Calculated properties

Crystal & Space group & Case & Functional & Remark & Result & measured \\
\hline
orthorhombic Rb2CdO2(001) slab & Pbcn & 12.6 Å thick & r²SCAN & - & mean nearest-neighbour distance 2.372 Å; distance between the top and bottom atomic planes of the slab 11.88 Å; minimum atomic pair distance r_min 2.040 Å & - \\
rhombohedral Sc3Hf5P8 & R-3m & - & PET-OMat-S (machine-learned potential) & - & stiffness matrix element C44 102.7 GPa; VRH Poisson's ratio 0.250 & - \\
monoclinic In3Al2P5(100) slab & C2 & 4.5 Å thick & HSE & - & computed band gap 1.7 eV & In3Al2P5 (alloy, P63mc): band gap 2.23 eV (nanostructure, 300 K, photoluminescence) \\
monoclinic FeCo2 & C2/m & - & r²SCAN & doubtful: it includes the strain energy of another functional's geometry & formation energy from the elements -0.1 eV per atom & - \\
AgMnTiS4 & Imma & - & r²SCAN & - & density of states N(E) averaged over approximately EF ± 0.4 eV 0.336 states/eV per atom; maximum local spin moment 3.560 Bohr magnetons & - \\
tetragonal Ti2Mo(001) slab & I4/mmm & 4.7 Å thick & TM & - & E_vac − EF 3.6 eV & - \\
BaZn2AsSb & P4/nmm & (100) surface, 9.7 Å film & r²SCAN & - & surface formation energy 0.5 J/m2 & - \\
monoclinic zinc tungstate(001) slab & P2_1/c & 5.1 Å thick & r²SCAN & - & surface formation energy 0.8 J/m2 & - \\
δ-lithium metaaluminate & - & Cd substituting for Al (CdAl), on 1 of 10 sublattice sites & vdW-DF-cx & - & net spin magnetisation per cell 1 Bohr magnetons; maximum local spin moment 0.214 Bohr magnetons & - \\
TeSe2 & R-3m & sheet, 3 layers & MGGAC & - & E_vac − E_VBM 5.9 eV & - \\
orthorhombic Ti3Ir2NiInAl2 & Amm2 & neutral Ti vacancy (VTi) (site 1 of 2), 27-site supercell, all Δμ = 0 relative to the elemental phases & PET-OMat-S (machine-learned potential) & - & E_f 2.8 eV & - \\
tetragonal Ba2SbTe5 & I4mm & - & r²SCAN & - & length of lattice vector a 8.353 Å; unit-cell edge length c 8.819 Å & - \\
hexagonal LaRhGa(11-20) slab & P6_3/mmc & 4.4 Å thick & r²SCAN & doubtful & density of states N(E) averaged over approximately EF ± 0.2 eV 0.665 states/eV per atom & - \\
monoclinic Hf3Ta4NbC8 & Cm & neutral Hf vacancy (VHf) (site 3 of 3), 48-site supercell, all Δμ = 0 relative to the elemental phases & MACE-MPA-0 (machine-learned potential) & - & E_f 5.9 eV & - \\
Hf3ZrFe4 & P4/mmm & - & GGA-PBEsol & - & minimum optical phonon frequency ω_min at the Γ point (imaginary modes negative) 54.96 cm-1 & - \\
monoclinic HfMoSn2Se8 & C2/m & 2D form, 1 layer thick & GGA-PBEsol & not the ground state & net magnetic moment μ 0.0 Bohr magnetons per atom & - \\
trigonal TiNi3Zn2(10-10) slab & P-3m1 & 3.5 Å thick & HISS & doubtful: it includes the strain energy of another functional's geometry & surface formation energy 1.9 J/m2 & - \\
rhombohedral InCrO3 & R-3 & neutral In-on-Cr antisite (InCr), 40-site supercell, all Δμ = 0 relative to the elemental phases & SCAN+rVV10 & doubtful: it includes the strain energy of another functional's geometry & E_f 1.9 eV & - \\
trigonal Cd4Hg2SeTe5 & P3m1 & neutral Te-on-Hg antisite (TeHg) (next to 1 Se and 3 Te), 36-site supercell, all Δμ = 0 relative to the elemental phases & optB88-vdW & doubtful: it includes the strain energy of another functional's geometry & E_f 1.5 eV & - \\
hexagonal Ga3N2As & P6_3mc & neutral Ga vacancy (VGa) (next to 3 N), 48-site supercell, all Δμ = 0 relative to the elemental phases & PET-OMat-S (machine-learned potential) & - & E_f 1.1 eV & - \\
α-Sn & Fd-3m & substitutional rhenium atom, site fraction 1/32 & r²SCAN & - & substitution energy 3.8 eV & - \\
cubic titanium orthosilicate & F-43m & neutral Si vacancy (VSi), periodic cell with 24 atoms & WC & - & net spin magnetisation per cell 4 Bohr magnetons; maximum local spin moment 0.838 Bohr magnetons & - \\
monoclinic Na2Ga2SSe3 & C2 & neutral Ga vacancy (VGa), 48-site supercell, all Δμ = 0 relative to the elemental phases & SCAN+rVV10 & doubtful: it includes the strain energy of another functional's geometry & E_f 3.9 eV & - \\
orthorhombic GaAl3SbPAs2 & Amm2 & - & GFN1-xTB (tight binding) & - & volume 23 Å3/atom & - \\
monoclinic AgInSn3(001) slab & C2/m & 11.6 Å thick & r2SCAN+SOC & - & E_vac − EF 4.1 eV & - \\
tetragonal lanthanum niobate & - & Ce substituting for La (CeLa), 10% Ce doping & r²SCAN & - & net spin magnetisation per cell 1 Bohr magnetons; maximum local spin moment 0.944 Bohr magnetons & - \\
rhombohedral CdZn3Se2Te2(11-20) slab & R3m & 6.3 Å thick & HISS & - & E_vac − E_VBM 6.3 eV & - \\
rhombohedral AgSCO3F3 & R-3 & 2D form, 1 layer thick & PBEsol+D3(BJ) & - & average electron effective mass 1.34 m0 & - \\
orthorhombic Hf3GaN(110) slab & Cmcm & 12.7 Å thick & HSE & - & density of states N(E) averaged over approximately EF ± 0.2 eV 0.492 states/eV per atom & - \\
tetragonal ScZr12Al3 & P4/mmm & neutral Zr vacancy (VZr) (site 5 of 5), 32-site supercell, all Δμ = 0 relative to the elemental phases & PET-OMat-S (machine-learned potential) & - & E_f 2.2 eV & - \\
MnP-type nickel germanide(110) slab & - & 4.3 Å thick & BEEF-vdW & doubtful: it includes the strain energy of another functional's geometry & surface formation energy 1.2 J/m2 & - \\
orthorhombic Cs2CaI3Cl & Immm & - & PET-MAD-S 1.6 (machine-learned potential) & - & bulk modulus 13 GPa & - \\